DFT results

MACE-MPA-0 (machine-learned potential) gives the neutral C$_{Si}$ defect (site 4 of 6) in Si$_2$GeC (P1) (pure-element reservoirs, 36-atom supercell) an energy of formation of 2.47 eV. PBEsol gives Na3BaSr2P3 (Amm2) a mean Ba–neighbor distance (11 nearest neighbors) of 3.422 Å. PBEsol+D3(BJ) gives the C$_{N}$ defect (site 3 of 4) in Ge$_2$SiN$_4$ (P2$_1$/m) (1 out of 16) a total magnetization of the cell of 1 μB and a largest single-site spin moment (m$_{max}$) of 0.713 μB. r²SCAN gives a (11-20)-oriented surface of Si$_2$GeSn (P3m1) (4.1 Å thick hydrogen-passivated film) an IP of 5.66 eV. LDA predicts that HfTaSe$_4$ (P2/m) (remark: doubtful: it includes the strain energy of another functional's geometry) has an E$_{form}$ of -1.07 eV atom⁻¹. BLYP predicts that Pb substituting for Ga in InGaS3 (R3c) (1 in 8) (remark: doubtful: it includes the strain energy of another functional's geometry) has a substitutional energy of 0.55 eV. r²SCAN+SOC gives the neutral Va$_{Ge}$ defect (next to 2 Ge, 2 Mo, 3 Si and 3 W) in WMoGe$_2$Si$_2$ (Amm2) (36-atom simulation cell) a density of states N(E) averaged over approximately E$_F$ ± 0.4 eV of 0.304 states/eV per atom. PBEsol gives Zr2InC MAX phase (P63/mmc) a density of states N(E) averaged over approximately E$_F$ ± 0.4 eV of 0.337 states/eV per atom. PBE predicts that Al7P3Sb2As2 (P1) has a mean atomic volume of 23.9 Å³/atom. LDA gives a (11-20)-oriented surface of MgZn$_2$O$_3$ (P3m1) (9.6 Å thick film) a CBM depth below vacuum of 4.25 eV. PET-MAD-S 1.6 (machine-learned potential) gives a (001)-oriented surface of orthorhombic tungsten monoboride (9.3 Å thick film) an E$_{surf}$ of 3.53 J/m^2. r²SCAN+rVV10 predicts that the (11-20) surface of SnGeSeTe (R3m) (8.4 Å film) has an IP of 4.78 eV. PBEsol predicts that Ni$_8$Ge$_5$Si$_3$ (Pm) has a density of states N(E) averaged over approximately E$_F$ ± 0.4 eV of 0.313 states/eV per atom. PBE predicts that RuNbO$_4$ (Cmmm) (remark: doubtful: it includes the strain energy of another functional's geometry) has an E$_{form}$ of -1.75 eV atom⁻¹. PBEsol predicts that a (110)-oriented surface of B2 IrAl (10.6 Å thick film) has a work function of 5.08 eV. rVV10 predicts that CoPdPtNi (Pm) has a net magnetization of 0.81 μ_B/atom. SevenNet-l3i5+D3(BJ) (machine-learned potential) predicts that the neutral Va$_{N}$ defect (site 5 of 6) in InAl$_2$N$_3$ (Cm) (pure-element reservoirs, 36-atom supercell) has an energy of formation of 4.59 eV. PBEsol predicts that a (100)-oriented surface of LaSbTe (P4/nmm) (4.4 Å thick film) (remark: doubtful: it includes the strain energy of another functional's geometry) has an E$_{surf}$ of 0.62 J/m^2. PBEsol predicts that the neutral H$_{i}$ defect in manganese(II) sulfide (R-3m) (28-atom simulation cell) has a total magnetization of the cell of 1 μB and a largest single-site spin moment (m$_{max}$) of 3.927 μB. LDA predicts that an isolated sheet of beta-H$_2$NiO$_2$ (number of layers: 1) has a calculated band gap E$_g$ of 1.11 eV. Experimentally, bulk H2NiO2 (P-3m1) has a band gap of 3.5 eV (powder, UV-Vis diffuse reflectance edge). LDA gives the (110) surface of rock-salt TaC (Fm-3m) (6.3 Å film) a work function of 4.23 eV. Experimentally, TaC (Fm-3m) has a work function of 3.93 eV (298 K). r²SCAN+D3(BJ) predicts that the neutral Te$_{Bi}$ defect in BiSbSe$_2$Te (R3m) (pure-element reservoirs, 35-atom supercell) has an energy of formation of 1.76 eV. PBE predicts that ZrTiGeSi3 (C2) has a density of states N(E) averaged over approximately E$_F$ ± 0.2 eV of 0.361 states/eV per atom. RPBE predicts that a (11-20)-oriented surface of MgCd$_3$SSe$_3$ (R3m) (10.6 Å thick film) has a calculated lowest direct band-gap energy E$_{dir}$ of 1.930 eV.